r2SCAN with HSE06 band edges gives F_As in tetragonal SrZnAsF (P4/nmm) (remark: further charges may be stable) an emission width at 300 K (electron capture at charge +2) of 0.42 eV.

r²SCAN gives the (001) surface of DyTaO4 (P2/c) (ending in O over O and DyTa, from the bulk band edges) (remark: 4f levels left out) an electron affinity of 3.34 eV.

r²SCAN predicts that a neutral Ba vacancy in Ba3YB9O18 (P63/m) (site 2a at 0 0 0.25, Ba-rich) has a unrelaxed formation energy of 12.60 eV and a change of net moment of 1.9 μB.

r2SCAN with HSE06 band edges gives S_F in monoclinic Ca5(BO3)3F (Cm) (in the growth limit that most favours this defect) a formation energy with Fermi level at valence band top (charge +1) of 1.22 eV, a formation energy with Fermi level at valence band top (charge 0) of 2.75 eV and a formation energy with Fermi level at valence band top (charge -1) of 4.47 eV.

r²SCAN predicts that rhombohedral LaMg2Al9 (0001) (R-3m) (top layer a half-occupied layer of Al, then Mg) has a surface energy of 1.02 J/m2.

r2SCAN with HSE06 band edges gives Mg on In's site in InPS4 (I-4) a transition level above valence band (0/-1) of 0.73 eV and a transition level below conduction band (0/-1) of 2.77 eV.

r²SCAN predicts that the (110) surface of Be2GeSiN4 (I-4) (ending in BeGeN2 over BeSiN2, from the bulk band edges) has an electron affinity of 2.67 eV.

r²SCAN gives hexagonal Co12P7 (0001) (P-6) (top layer Co6P4, then Co6P3 and, on the other side, top layer Co6P3, then Co6P4) a mean surface energy of 2.14 J/m² and a mean tensile surface stress averaged over directions of 0.9 N/m.

HSE gives the (11-23) surface of BiCr3(BO3)4 (R32) (ending in half a plane of O over half a plane of Cr, B, 2 O (out of 3 O), half a plane of O, O, half a plane of B, Cr, 2 O, 2 O, B (out of BO) and 2 Cr, from the bulk band edges) an ionization potential of 6.93 eV.

r2SCAN+rVV10 with HSE06 band edges gives Cd_Zn in cubic CdZn3Te4 (P-43m) (in the growth limit that most favours this defect) a formation energy with Fermi level at valence band top (charge 0) of 0.02 eV.

r2SCAN+rVV10 predicts that triclinic LiAu2Br5 (P1) has a layer thickness between outermost nuclei of 4.04 Å, a layer spacing in the crystal of 5.40 Å and a shortest contact between layers of 3.12 Å.

r2SCAN+rVV10 with HSE06 band edges gives Cl_O in triclinic C16H16O5S (P-1) (Wyckoff position 2i (0.1, 0.23, 0.45), chemical potentials set by the decomposition products) (remark: further charges may be stable) a formation energy with Fermi level in mid gap of 1.04 eV.

HSE gives the Si_C–F_i center in 4H-SiC (P63mc) a transition level above valence band (+3/+1) of 0.61 eV, a transition level below conduction band (+3/+1) of 2.53 eV, a transition level above valence band (+1/-1) of 1.55 eV and a transition level below conduction band (+1/-1) of 1.59 eV.

CCSD(T) embedded in RPA+ predicts that O vacancy diffusion in wurtzite BeO (+2 charge state) (remark: not checked against measurements) has a migration barrier (one hop, over the second shortest distance, 2.69 Å) of 2.51 eV.

HSE gives a random alloy of NiW0.625Mo0.375O4 (P2/c) a calculated band gap of 3.57 eV.

r2SCAN with HSE06 band edges gives N on O's site in SrGaTaO5 (C2/c) (site 8f at 0.1 0.2 0.6) an emission width at 300 K (electron capture at charge 0) of 0.73 eV.

r²SCAN gives triclinic Ag3SbF12 (1-10) (P-1) (top layer F, then F and F) a work function of 8.23 eV.

r2SCAN with HSE06 band edges gives V_Cu in tetragonal Cu4CdZnSn2S8 (P-42m) a transition level above valence band (0/-1) of 0.06 eV and a transition level below conduction band (0/-1) of 1.07 eV.

r2SCAN+rVV10 gives rhombohedral TaSe2 (10-110) (R-3m) (top layer a half-occupied layer of Se, then Ta) a work function of 5.00 eV. When TaSe2 (P63/mmc) is measured, the work function is 5.5 eV (film, 4 layers, in-situ ultraviolet photoemission).

r²SCAN predicts that the (101) surface of Ca3Al2N4 (C2/c) (ending in Al over N) has an outer atoms move out from slab middle (Al) of -0.43 Å.

HSE gives the (101) surface of Nb2Ir2InSb (I-42d) (ending in half a plane of Ir over NbSb, from the bulk band edges) an ionization potential of 4.51 eV.

r²SCAN predicts that tetragonal TaMo2B2 (100) (P4/mbm) (top layer Mo, then B) has a surface energy of 3.06 J/m2.

r²SCAN predicts that monoclinic Ta6S has a states at Fermi level with spin-orbit coupling of 0.54 per eV per atom and a cohesive energy with spin-orbit coupling of 7.19 eV/atom.

r2SCAN+rVV10 gives orthorhombic Sr2HfS4 (010) (Pbam) (top layer Sr, then S, from the bulk band edges) an ionization potential of 5.11 eV.